Simulation summary

Q: What does DFT (LDA) give for a 2D slab of orthorhombic ordered GeS0.5Se0.5 [Pmc21] (3-layer slab) (remark: doubtful)?
A: The ionization potential (IP) is 4.88 eV.
Experiment gives GeS0.5Se0.5 (alloy, Pnma) an ionisation energy of 5.6 eV (XPS).

Task: estimate the DFT-PBEsol result for a gallium atom occupying a silicon lattice site (Ga(Si)) (site 1 of 2) in alpha-trisilicon tetranitride (1 out of 12).
Answer: a-axis lattice constant 7.848 angstrom, c 5.654 angstrom, avg. dopant–NN distance (4 neighbors) 1.878 angstrom and relative variation of the volume per atom 2.108 %

Task: estimate the PBE+D3(BJ) result for a cadmium atom occupying an aluminum lattice site (Cd(Al)) (site 2 of 3) in trigonal ordered Ga0.625Al0.375Se [P3m1] (doped with 16.7% cadmium).
Answer: a-axis lattice constant 3.767 angstrom, c 31.96 angstrom, avg. dopant–NN distance (4 neighbors) 2.621 angstrom and relative variation of the volume per atom 0.309 %

Task: estimate the DFT-PBEsol result for a neutral arsenic vacancy (V(As)) (next to 2 Al and 2 Ga) in orthorhombic ordered Ga0.2Al0.8As [Imm2] (supercell of 30 atoms).
Answer: average outward relaxation of the first-neighbor shell around the defect -0.275 angstrom and greatest distance moved by any host atom 0.337 angstrom

Q: What does DFT-r2SCAN give for the (001) surface of CsI [Fm-3m] (11.7 Å film)?
A: The ionization potential (IP) is 5.67 eV.
Experimentally, CsI (Pm-3m) has an ionisation energy of 6.4 eV (photoemission threshold).

Q: What does DFT-r2SCAN give for a 2D slab of 2H-tantalum disulphide [P63/mmc] (4-layer slab)?
A: The DOS near EF (about ±0.2 eV) is 0.721 states/eV per atom.

Task: estimate the PBE+D3(BJ) result for monoclinic ZrHf2S5Se [Cm].
Answer: orientationally averaged effective hole mass (harmonic average) 0.642 m_0, shear modulus (VRH average) 27.85 GPa and aggregate Young's modulus Y (VRH) 67.45 GPa

Task: estimate the DFT-PBE result for cubic CuIrBeLi [F-43m].
Answer: DOS near EF (about ±0.4 eV) 0.265 states/eV per atom

Q: What does DFT-r2SCAN give for the (0001) surface of hcp Au [P63/mmc] (21.9 Å film)?
A: The WF is 5.18 eV.
In the lab, Au (Fm-3m) shows a work function of 5.31 eV (photoelectric).

Q: What does DFT-r2SCAN give for a lanthanum atom occupying a barium lattice site (La(Ba)) in cubic ZrSrBaGeO6 [F-43m] (1 out of 4)?
A: The substitution energy is 0.94 eV.

Task: estimate the DFT-PBE result for an oxygen atom occupying a carbon lattice site (O(C)) in trigonal WTaC [P3m1] (1 out of 9) (remark: doubtful: it includes the strain energy of another functional's geometry).
Answer: substitution energy 0.05 eV

Q: What does MACE-MPA-0+D3(BJ) (machine-learned potential) give for a 2D slab of rhombohedral GeCrTe3 [R-3] (2-layer slab)?
A: The cleavage energy is 0.49 J/m².